DFT results

DFT-r2SCAN run on W2ReB2 (P4/mnc) finished: formation energy = -0.26 eV per atom
DFT-PBE run on VP2O7 (Cm, monoclinic) finished: formation energy = -1.85 eV per atom
rev-vdW-DF2 run on DyAgS2 (R-3m, rhombohedral) finished: formation energy = -1.37 eV per atom
r²SCAN+rVV10 run on Li2FeS2 (lithium iron sulfide) (P3m1, trigonal) finished: formation energy = -1.05 eV per atom
HSEsol run on beta-hafnium nitride bromide finished: formation energy = -1.89 eV per atom
r²SCAN+D4 run on NH4PF4 (C2/m) finished: formation energy = -1.56 eV per atom
r²SCAN+rVV10 run on Cs4ThO4 (C2/m) finished: formation energy = -2.26 eV per atom
r²SCAN+rVV10 run on CuW3TeI5 (P-1) finished: formation energy = -0.14 eV per atom
r²SCAN+U run on MnNbI5 (Ama2) finished: formation energy = -0.69 eV per atom
r²SCAN+D3 run on C2H5S2Cl9 (P1, triclinic) finished: formation energy = -0.31 eV per atom
r²SCAN+D4 run on C2H11P2O2N (Cm, monoclinic) finished: formation energy = -0.42 eV per atom
DFT-r2SCAN run on V3MnOs2Be2 (C2, monoclinic) finished: formation energy = -0.27 eV per atom
r²SCAN+D4 run on LiCd2Te2F13 (P1, triclinic) finished: formation energy = -2.41 eV per atom
r²SCAN+rVV10 run on KBa2GdSe4 (Cmcm, orthorhombic) finished: formation energy = -2.12 eV per atom
DFT-r2SCAN run on GdRhSnH2 (P6_3/mmc, hexagonal) finished: formation energy = -0.64 eV per atom
DFT-r2SCAN run on MgZrNb2N4 (Pnnm) finished: formation energy = -1.56 eV per atom
DFT-r2SCAN run on Mg6RuO8 (Fm-3m, cubic) finished: formation energy = -2.58 eV per atom
r²SCAN+rVV10 run on TlHgF2 (P-1) finished: formation energy = -1.60 eV per atom
DFT-r2SCAN run on SrCdHf2O6 (Pmc2_1, orthorhombic) finished: formation energy = -3.19 eV per atom
r²SCAN+U run on La2NiAlO6 (P2_1/c, monoclinic) finished: formation energy = -3.08 eV per atom
DFT-r2SCAN run on MgZrPd2 (Fm-3m, cubic) finished: formation energy = -0.70 eV per atom
DFT-PBE run on HoNiBi (F-43m, cubic) finished: formation energy = -0.68 eV per atom
DFT-r2SCAN run on Pd2AuSn6 (Immm, orthorhombic) finished: formation energy = -0.23 eV per atom
r²SCAN+rVV10 run on TlReCl6 (P4_2/mmc, tetragonal) finished: formation energy = -0.98 eV per atom
r²SCAN+rVV10 run on CO (P213) finished: formation energy = -0.35 eV per atom
r²SCAN+U run on Co2O3 (cobalt(III) oxide) (R-3, rhombohedral) finished: formation energy = -1.09 eV per atom
r²SCAN+rVV10 run on vacancy-ordered double perovskite cesium hexachlorostannate finished: formation energy = -1.88 eV per atom
r²SCAN+U run on Rb2MoTeF5 (P1, triclinic) finished: formation energy = -2.56 eV per atom
r²SCAN+rVV10 run on CuAuI2 (Cmme, orthorhombic) finished: formation energy = -0.09 eV per atom
DFT-r2SCAN run on Fe2Ir (I4_1/amd, tetragonal) finished: formation energy = -0.07 eV per atom
DFT-PBE run on TaS2 (P63/mmc), no spin finished: formation energy = -1.06 eV per atom [experimental value: TaS2 (P63/mmc): formation enthalpy = -354 kJ/mol, or -1.223 eV/atom (powder, Kubaschewski's thermochemical tables)]
DFT-r2SCAN run on CeMg8Zn (Cm, monoclinic) finished: formation energy = 0.00 eV per atom